Computed values

formula	symmetry	system	method	remark	result	experiment
B19 TiPt	-	-1% biaxial strain in the (001) plane	r2SCAN+SOC	-	average volume per atom 15 Å³/atom	unstrained TiPt (Pm-3m): volume = 16.26 Å³/atom (diffraction)
Co2B	C2/m	-	PBEsol+DMFT	-	theoretical energy band gap 0.0 eV	Co2B (I4/mcm): band gap = 0 eV (a metal, no gap)
ZrInZn2	I-4m2	-	DFT (r2SCAN)	-	average volume per atom 19 Å³/atom	-
RbKAu2SeS	Amm2	-1% biaxial strain in the (001) plane	TPSSh	-	theoretical energy band gap 2.6 eV	-
Rh10SnPb	C2/m	-2% uniaxial strain along [100]	DFT (r2SCAN)	-	theoretical energy band gap 0.0 eV	-
TaW3Mo4	Pmmm	-1.5% biaxial strain in the (100) plane	hybrid DFT (HSE06)	without LO-TO splitting	highest optical phonon frequency at Γ 291 cm-1	-
Al4 Ge1 Mn4 Si3	I4mm, no. 107	-	DFT (r2SCAN)	-	total magnetic moment per atom 0.7 Bohr magnetons per atom	-
LiVCoAl	F-43m	+1.2% biaxial strain in the (001) plane	vdW-DF-cx	-	lowest optical phonon frequency at Γ (imaginary shown as negative) 229.5 cm-1	-
La3In2	Immm	-3.6% biaxial strain in the (010) plane, other dimensions held	DFT-PBEsol	-	density of states N(E) averaged over approximately EF ± 0.2 eV 0.800 states/eV per atom; strain energy 26.13 meV per atom; avg. in-plane stress (+ = tension) -4.165 GPa	-
Ca2 Ga1 N1 Ru1	P4/mmm, no. 123	-	DFT (r2SCAN)	-	theoretical energy band gap 0.0 eV	-
Hf1 Si4 Ti2 W1	Pmm2, no. 25	-	DFT (r2SCAN)	-	average volume per atom 16 Å³/atom	-
P6 Si1 Sn2 Zn3	C2, no. 5	on the lattice of Zn3SiGe2P6	hybrid DFT (HSE06)	-	theoretical minimum direct band gap 1.745 eV	-
F5 Pd1 Rb2	P4/mmm, no. 123	at 2.5 GPa	hybrid DFT (HSE06)	-	average volume per atom 18 Å³/atom	-
chalcopyrite AgAlS2	-	-	AM05	-	average volume per atom 21 Å³/atom	volume = 20.80 Å³/atom (diffraction)
Lu1 O1 P1 Zn1	R-3m, no. 166	-	DFT-PBEsol	doubtful	total (electronic + ionic) dielectric constant 19	-
Ba3 O2 Se1	P-3m1, no. 164	-	TASK	-	harmonic mean of the directional hole effective masses 0.932 m₀	-
Nb1 W1	Fd-3m, no. 227	-1% uniaxial strain along [001]	rSCAN	-	density of states N(E) averaged over approximately EF ± 0.2 eV 0.630 states/eV per atom; average Fermi velocity 7.447 10⁵ m/s; strain energy 1.632 meV per atom; uniaxial stress (+ tensile, − compressive) -2.913 GPa	-
MgHgTe2	P3m1	-	WC	-	theoretical minimum direct band gap 0.496 eV	-
Cd3 Mg1 S3 Se1	Cm, no. 8	-	r2SCAN+D3(BJ)	-	theoretical energy band gap 1.8 eV	-
ordered Mg0.5Cd0.5S	P-4m2, no. 115	-3.6% biaxial strain in the (001) plane	B3LYP	-	theoretical minimum direct band gap 3.427 eV	-
SrLaRh2N2	P-4m2	-	DFT (r2SCAN)	without LO-TO splitting	highest optical phonon frequency at Γ 780 cm-1	-
SrAlSi2	P-3m1	on the lattice of LaAlSi2	MS2	doubtful	density of states N(E) averaged over approximately EF ± 0.2 eV 0.195 states/eV per atom	-
Al4 Co3 Pt1	R3, no. 146	-	TM	doubtful: it includes the strain energy of another functional's geometry	formation energy per atom -0.5 eV/atom	-
NaRuF6	R-3	+1% biaxial strain in the (0001) plane	PET-OMat-S (machine-learned potential)	doubtful: it relaxed to a cell whose proportions differ from the given one's by over 8%	strain energy 0.025 meV per atom; avg. in-plane stress (+ = tension) 0.057 GPa	-